Mg4CdTe5 (space group R3m) by PBEsol -> calculated Eg^dir 1.642 eV
Cs2Cd2SPo2 (space group C2/m), +2% uniaxial strain along [001] by r2SCAN -> calculated Eg^dir 1.446 eV
Ge2SeTe (space group R3m) by LDA (VWN) -> calculated Eg^dir 0.993 eV
FrLuTe2 (space group P63/mmc) by r2SCAN -> calculated Eg^dir 2.001 eV
RbK3Zn2As2H2 (space group Pm), -1.2% uniaxial strain along [001] by LDA -> calculated Eg^dir 1.733 eV
Cd2PbSTe2 (space group P3m1), on the lattice of Cd2HgSTe2 by r2SCAN -> calculated Eg^dir 1.311 eV
SnSi3 (space group Imm2), +1.6% uniaxial strain along [001], other dimensions held by M08-HX -> calculated Eg^dir 2.794 eV
B1 aluminium nitride, -1.2% biaxial strain in the (001) plane by PBEsol -> calculated Eg^dir 5.767 eV [experiment: AlN (F-43m): smallest direct gap 5.93 eV (film, spectroscopic ellipsometry)]
β-gallium mononitride, +3% biaxial strain in the (110) plane, other dimensions held by PBEsol+D3(BJ) -> calculated Eg^dir 1.101 eV [experiment: unstrained GaN (zincblende, F-43m): band gap 3.3 eV (0 K, direct)]
CdZnSeTe (space group I212121), at 8 GPa by PBE0-1/3 -> calculated Eg^dir 3.065 eV
PbNb2O6 (space group C2/m), -1.5% biaxial strain in the (001) plane by HSE06 -> calculated Eg^dir 4.248 eV, ΔE vs. the undeformed cell 4.230 meV/atom, mean in-plane normal stress in the tension-positive convention -3.044 GPa
wurtzite MgSe (space group P63mc), +2.4% biaxial strain in the (10-10) plane, other dimensions held by GW (G0W0 from r2SCAN) -> calculated Eg^dir 4.273 eV [experiment: unstrained MgSe (zinc blende, F-43m): band gap 4.05 eV (300 K)]
TlCl2Br (space group Cm), at 3 GPa by PBEsol+D3(BJ) -> calculated Eg^dir 1.533 eV
Zr2SnPtS8 (space group P3m1), on the lattice of Ti2SnPtS8 by r2SCAN+rVV10 -> calculated Eg^dir 1.449 eV
MgZnHg4Se4Te2 (space group Cm), at 8 GPa by HSE06 -> calculated Eg^dir 1.375 eV
Ca2PF (space group Pmmn), +3% biaxial strain in the (001) plane by r2SCAN+D3(BJ) -> calculated Eg^dir 1.631 eV